With PBE, we obtain for Co$_{3}$Ni$_{2}$Si$_{10}$ in Immm, No. 71 ((100) biaxial strain, ε = -3%) a longest Si bond length in the first coordination shell of 2.686 Å and an out-of-plane strain ε$_{⊥}$ for the (100) orientation of 2.321 %.

Calculations on anatase (titania) with LDA yield a frequency of the lowest Γ-point optical mode (negative values denote imaginary frequencies) of 157.9 cm⁻¹.

With PET-OMat-S (machine-learned potential), we obtain for HfSi$_{4}$C$_{5}$ in R3m, No. 160 a frequency of the lowest Γ-point optical mode (negative values denote imaginary frequencies) of 54.20 cm⁻¹.

Calculations on InGaO$_{3}$ in R3c, No. 161 with GLLB-SC yield an electron effective mass m* of 0.23 mₑ.

Calculations on Zn$_{3}$S$_{2}$Se in P3m1, No. 156 ((11$\bar{2}$0) biaxial strain, ε = -1.2%) with GLLB-SC yield an electron effective mass m* of 0.17 mₑ.

With r²SCAN, we obtain for ordered CuGa$_{0.5}$Al$_{0.5}$O$_{2}$ in P$\bar{3}$m1, No. 164 a calculated band gap E$_{g}$ of 1.71 eV. In the lab, CuGa0.5Al0.5O2 (alloy, R-3m) shows a band gap of 2.84 eV (optical absorption).

With MACE-MPA-0 (machine-learned potential), we obtain for CoAgCu$_{3}$ in Imm2, No. 44 a heat of formation of 0.20 eV/atom.

Calculations on W$_{3}$TaS$_{4}$Se$_{4}$ in P3m1, No. 156 ((0001) biaxial strain, ε = +0.8%) with PBE+D3(BJ) yield an a-axis lattice constant of 3.278 Å, a cell length c of 24.75 Å, a mass per unit volume of 8.483 g cm⁻³, an average nearest-neighbor distance of 2.481 Å, a distance from sulfur to the closest atom in its first coordination shell of 2.425 Å and a longest S bond length in the first coordination shell of 2.447 Å.

With PBEsol, we obtain for Nb$_{2}$CrSe$_{4}$ in C2/m, No. 12 (uniaxial strain ε = +2% along [100]) (remark: doubtful) an a-axis lattice constant of 13.59 Å, a cell length b of 3.325 Å, a cell length c of 6.212 Å, a mass per unit volume of 7.258 g cm⁻³, an average nearest-neighbor distance of 2.482 Å and a distance from niobium to the closest atom in its first coordination shell of 2.561 Å. In experiments on Nb2CrSe4 (C2/m), a = 14.03, b = 3.481, c = 6.28 Å (diffraction, on the paper's own axes).

Calculations on ordered GaP$_{0.25}$As$_{0.5}$Sb$_{0.25}$ in P1, No. 1 (60% unlike-species pairs, P1 ordering) with PBE+D3 (remark: doubtful: it includes the strain energy of another functional's geometry) yield a ΔE relative to the Cm configuration of -0.494 meV/atom.

With PBE, we obtain for HfZrSnO6 in P3m1 (at 5 GPa) an a-axis lattice constant of 3.554 Å, a cell length c of 8.985 Å, a mass per unit volume of 8.186 g cm⁻³, an average nearest-neighbor distance of 2.187 Å, a distance from zirconium to the closest atom in its first coordination shell of 2.189 Å and a longest Zr bond length in the first coordination shell of 2.266 Å.

Calculations on K2AgSb in Cmcm with PBE yield an electron effective mass m* of 0.42 mₑ.